First-principles data

According to GW (G₀W₀@LDA), 1T-HfS2 has a calculated band gap of 1.9 eV. When HfS2 (P-3m1) is measured, the band gap is 1.96 eV.
According to HSE06@PBE, KAuSeO6 (P312) (at 4 GPa) has a calculated band gap of 3.1 eV.
According to GGA-PBEsol, Si5C4Sn (R3m) (at 5 GPa) has a calculated band gap of 0.0 eV.
At the LDA level, Sc2Ge3Te6 (R3m, #160) (+2% (0001) biaxial strain, out-of-plane dimension fixed) shows a calculated band gap of 0.0 eV.
At the HSE06@PBE level, α-Si3N4 (P31c) shows a calculated band gap of 6.1 eV. Measurements on it find an optical gap of 5.6 eV (powder, diffuse reflectance edge).
At the GW (G₀W₀@PBEsol) level, fluorite HfO2 shows a calculated band gap of 5.2 eV. In experiments on HfO2 (monoclinic, P21/c), the band gap is 5.7 eV.
At the LDA level, WMoSe4 (P-3m1, #164) (pressurized to 1.5 GPa) shows a calculated band gap of 0.7 eV. Experimentally, Mo0.5W0.5Se2 (monolayer, P63/mmc) has an optical gap of 1.65 eV (monolayer, 12 K, photoluminescence).
At the HSEsol level, Li4SrSe2I2 (P4/mmm, #123) (-2% uniaxial deformation along [110]) shows a calculated band gap of 2.9 eV.
At the GGA-PBEsol level, Ta3W3N4 (P4mm, #99) (+0.5% uniaxial deformation along [110]) shows a calculated band gap of 0.0 eV.
According to r2SCAN+rVV10, CdCl2 (R-3m, #166) (keeping the CdBr2 lattice) has a calculated band gap of 4.0 eV. Experiment gives unstrained CdCl2 (R-3m) a band gap of 6.4 eV (single crystal, near-normal-incidence reflectance).
According to GW (G₀W₀@LDA), InAlSb2 (P-4m2, #115) (ε = +1% along [100], all other strain components zero) has a calculated band gap of 0.9 eV.
According to HSEsol, ZnTiO3 (Pna21) (-1.5% biaxial strain in the (001) plane) has a calculated band gap of 4.5 eV. As measured, unstrained ZnTiO3 (R-3) has a band gap of 3.1 eV.
According to WC, CuAl4 (C2/m) (at 10 GPa) has a calculated band gap of 0.0 eV.
At the RPBE level, Sn2GeSi (P3m1, #156) (pressurized to 4.5 GPa) shows a calculated band gap of 0.0 eV.
At the GGA-PBEsol level, IrCo3 (Pm-3m, #221) (keeping the TiCo3 lattice) shows a calculated band gap of 0.0 eV.
At the HSE06 level, a sheet of GeSb2Te4 shows a calculated band gap of 0.7 eV.
At the GW (G₀W₀@PBE) level, HfZrSnS6 (P3m1, #156) shows a calculated band gap of 1.8 eV.
According to revPBE, YB12 (Fm-3m, #225) (keeping the ZrB12 lattice) has a calculated band gap of 0.0 eV. When unstrained YB12 (Fm-3m) is measured, the band gap is 0 eV (a metal, no gap).
According to HSEsol, GaGe2SbS5 (P3m1, #156) has a calculated band gap of 0.6 eV.
According to GW (G₀W₀@PBE), HfGeO4 (P-4m2, #115) has a calculated band gap of 2.1 eV.
At the r2SCAN+rVV10 level, ScHO2 (Cmc21, #36) (pressurized to 4 GPa) shows a calculated band gap of 5.0 eV.
At the GW (G₀W₀@PBE) level, Li4Br3Cl (Pm-3m, #221) shows a calculated band gap of 7.4 eV.
At the HSE06 level, In2PAs (Pmn21, #31) (+2.25% shear, axes [010] and [001]) shows a calculated band gap of 0.9 eV.
According to r²SCAN, V4S7Se (R3m) (on the lattice of Hf4S7Se) has a calculated band gap of 0.0 eV.
At the r2SCAN+rVV10 level, Hf2ZrS6 (C2/m, #12) shows a calculated band gap of 1.1 eV.
According to WC, a sheet of BaSiCS (on the lattice of PbSiCS) has a calculated band gap of 0.2 eV.
At the SCAN level, TaPt7Si8 (Pm) shows a calculated band gap of 0.0 eV.
At the PBE0@PBE level, SrMgS2 (P4/mmm) shows a calculated band gap of 3.2 eV.
At the HSE06@PBE level, WN2 (P63/mmc, #194) shows a calculated band gap of 1.9 eV.
According to HSE06, GeSi3O8 (Pmmm, #47) has a calculated band gap of 6.0 eV.
At the GGA-PBEsol level, cubic perovskite KMgF3 (Pm-3m) shows a calculated band gap of 7.1 eV.
According to HSE06, Al5BP6 (P3m1, #156) has a calculated band gap of 1.6 eV.